| formula | space group | case | theory | remark | result | experiment |
|---|---|---|---|---|---|---|
| MoZr2N3 | P-3m1, no. 164 | - | optB88-vdW | - | formation energy -1.4 eV per atom | - |
| Cs3CoBr5 | I4/mcm, no. 140 | under biaxial strain of -1% in the (001) plane | GGA-PBE | - | a-axis length 9.794 angstrom; c 15.45 angstrom; theoretical density 3.842 g/cm^3; mean nearest-neighbour distance 2.981 angstrom; shortest Co nearest-neighbour distance 2.400 angstrom; longest Co bond length in the first coordination shell 2.400 angstrom | unstrained Cs3CoBr5 (I4/mcm): a = 9.46, c = 15.04 Å (diffraction) |
| Fe3Co2Mn | P-3m1, no. 164 | - | MACE-MPA-0 (machine-learned potential) | - | frequency of the lowest Γ-point optical mode (negative values denote imaginary frequencies) 142.1 cm^-1 | - |
| NaMnAsO4 | Pnma, no. 62 | - | GGA-PBE | not the ground state | net magnetization 0.7 μB per atom | - |
| V10BGe6 | P-31m, no. 162 | - | GGA-PBE | - | mean atomic volume 13 Å³ per atom | - |
| ZnSe (zinc selenide) | P4/nmm, no. 129 | under biaxial strain of +1.5% in the (001) plane | PBE+D3(BJ) | - | lattice strain perpendicular to the (001) planes -2.429 % | - |
| Li3PS4 (lithium thiophosphate) | I-42m, no. 121 | +2% [110] uniaxial strain | optB88-vdW | doubtful | electron effective mass m* 1.14 mₑ | - |
| Ba2SrTi3O9 | Cmmm | at 10 GPa | r²SCAN | - | electron effective mass m* 0.60 mₑ | - |
| ordered WSe0.5Te1.5 | P-6m2, no. 187 | P3m1 ordered phase, 15% dissimilar pairs | optB88-vdW | doubtful: it includes the strain energy of another functional's geometry | formation energy -0.1 eV per atom | - |
| LuYCo4 | F-43m | - | PET-OMat-S (machine-learned potential) | - | compression modulus 101 GPa | - |
| WMoSiN | Pmm2, no. 25 | +1% [010] uniaxial strain | GGA-PBE | - | DOS within ~0.2 eV of EF 0.406 states/eV per atom; ⟨vF⟩ 3.766 10⁵ m/s; energy difference ΔE with respect to the unstrained lattice 1.001 meV per atom; uniaxial stress (+ tensile, − compressive) 2.786 GPa | - |
| CdSnGe2O7 | C2, no. 5 | under biaxial strain of -0.8% in the (001) plane | r²SCAN | - | direction-averaged hole mass mh (harmonic mean) 2.282 mₑ; energy difference ΔE with respect to the unstrained lattice 1.011 meV per atom; mean in-plane stress σ∥ (positive = tensile) -1.343 GPa | - |
| TaCu | C2/m, no. 12 | under biaxial strain of +2% in the (010) plane | PBE+rVV10L | - | computed Eg 0.0 eV | - |
| SrBaNb2O6 | Fm-3m, no. 225 | - | GGA-PBE | - | DOS within ~0.2 eV of EF 0.261 states/eV per atom | - |
| NiAuSn8 | C222 | +1% biaxial strain in the (001) plane | DFT-LDA | - | DOS within ~0.2 eV of EF 0.400 states/eV per atom; mean in-plane stress σ∥ (positive = tensile) 1.338 GPa | - |
| W2MoS3Se3 | - | nanosheet, uniaxially strained in-plane by +2.4%, normal to a shortest lattice vector, remaining dimensions unchanged | PET-MAD-S 1.6 (machine-learned potential) | - | energy difference ΔE with respect to the unstrained lattice 6.809 meV per atom; 2D uniaxial stress σ (positive in tension) 2.900 N/m | - |
| GeYSb3Te7 | P3m1 | - | GGA-PBEsol | doubtful: it includes the strain energy of another functional's geometry | formation energy -0.4 eV per atom | - |
| Sn2GeSiO8 | I-4, no. 82 | - | rigid-ion Morse (force field) | - | C11 297.8 GPa; C12 320.2 GPa; C13 83.35 GPa; C33 161.4 GPa; C44 30.89 GPa | - |
| ordered Zr0.5Ti0.5O2 | I-4m2, no. 119 | - | HSE03 | - | computed minimum direct band gap 3.810 eV | Zr0.5Ti0.5O2 (alloy, Pbcn): band gap = 3.65 eV (diffuse reflectance at room temperature) |
| AgCuNiSn | F-43m, no. 216 | - | DFT-LDA | - | DOS within ~0.2 eV of EF 0.373 states/eV per atom; ⟨vF⟩ 8.772 10⁵ m/s | - |
| L10 PtZn | - | - | RPBE | - | compression modulus 161 GPa | - |
| 1T-SnSSe | - | under biaxial strain of -0.75% in the (0001) plane | PET-MAD-S 1.6+D3(BJ) (machine-learned potential) | without LO-TO splitting | highest phonon wavenumber at q = 0 (without LO–TO splitting) 328 cm^-1 | - |
| Pb6ZnTe7 | R-3m, no. 166 | - | GGA-PBEsol | - | a-axis length 4.473 angstrom; c 76.97 angstrom; theoretical density 8.224 g/cm^3; mean nearest-neighbour distance 3.147 angstrom | - |
| BaSrZr2O6 | Cmmm, no. 65 | - | GGA-PBEsol | - | formation energy -3.4 eV per atom | - |